| Compound | Space group | experimental value | Method | Remark | ΔHf [eV atom⁻¹] |
|---|---|---|---|---|---|
| Al5Ir4Ti | P4/mmm | - | DFT-HSE06 | - | -1.03 |
| InRh2Mg | Fm-3m | - | r2SCAN+rVV10 | - | -0.59 |
| silver zinc tin sulfide (Ag2ZnSnS4) | I-42m | - | PET-MAD-S 1.6 (machine-learned potential) | - | -0.51 |
| AgCuZn4 | P4/mmm | - | WC | doubtful: it includes the strain energy of another functional's geometry | 0.11 |
| Ge3Sn | R3m | - | DFT-HSE06 | doubtful: it includes the strain energy of another functional's geometry | 0.06 |
| Au3Ni | P4/mmm | - | OFR2 | - | 0.04 |
| Sr2SeTe | P4/mmm | - | PET-OMAD-S (machine-learned potential) | - | -1.87 |
| FeSi2 | P42/mnm | FeSi2 (β-lebeauite, Cmce): formation enthalpy = -19.4 kcal/mol (298 K) | DFT (LDA) | doubtful: it includes the strain energy of another functional's geometry | -0.18 |
| RhCaGe3 | I4mm | - | DFT-r2SCAN | - | -0.56 |
| RuSc2Mg3 | P4/mmm | - | DFT (LDA) | - | -0.27 |
| Hg3CdSeS2Te | Cm | - | vdW-DF3-opt1 | - | -0.24 |
| AlGa2MgCa | I-4m2 | - | MACE-MPA-0 (machine-learned potential) | - | -0.35 |
| Sn2Pb4SeSTe4 | C2 | - | DFT-PBEsol | doubtful: it relaxed to a cell whose proportions differ from the given one's by over 8% | -0.38 |
| Eu2CdBi2 | Cmc21 | - | DFT-PBEsol | - | -0.73 |
| Pt5PdTa4 | Amm2 | - | MACE-MPA-0 (machine-learned potential) | - | -0.59 |
| GaIn2Ir3Hf3Mg3 | Imm2 | - | DFT (LDA) | doubtful: it includes the strain energy of another functional's geometry | -0.52 |
| Mg2Cd2S3Se | Pmm2 | - | DFT-PBEsol | - | -0.99 |
| Zn2SrF6 | P-31m | - | WC | - | -2.98 |
| Ga3Sr3Ge2SbO14 | P321 | - | TPSS | doubtful: it includes the strain energy of another functional's geometry | -2.19 |
| AgVZr | P4/nmm | - | PET-OMat-S (machine-learned potential) | - | -0.01 |
| InZn3Ba | I4mm | - | PET-MAD-S 1.6 (machine-learned potential) | - | -0.30 |
| CdHg4Se2Te3 | Imm2 | - | PET-OMat-S (machine-learned potential) | - | -0.24 |
| K2CsI3 | P-3m1 | - | DFT (LDA) | doubtful: it includes the strain energy of another functional's geometry | -1.74 |
| Sc2Pd2PBiO2 | P4mm | - | optB88-vdW | doubtful: it includes the strain energy of another functional's geometry | -1.79 |
| Ta5Au | Cmmm | - | PET-MAD-S 1.6 (machine-learned potential) | - | -0.03 |
| Cu2CrS4 | I-42m | - | vdW-DF-cx | - | -0.54 |
| InAgYCa | F-43m | - | OFR2 | - | -0.43 |
| Al3GaN2Sb2 | Cmm2 | - | DFT-r2SCAN | - | -0.38 |
| MgCa4Se5 | R-3m | - | optB86b-vdW | doubtful: it includes the strain energy of another functional's geometry | -1.95 |
| WTiSe2Te2 | P-6m2 | - | DFT-HSE06 | doubtful: it includes the strain energy of another functional's geometry | -0.57 |
| PNO | I212121 | PNO (alloy, I-42d): formation enthalpy = -371.7 kJ/mol (298 K, high-temperature solution calorimetry in sodium molybdate melt) | DFT (LDA) | - | -1.46 |
| Zn4MgS5 | R3m | - | DFT-PBEsol | - | -0.94 |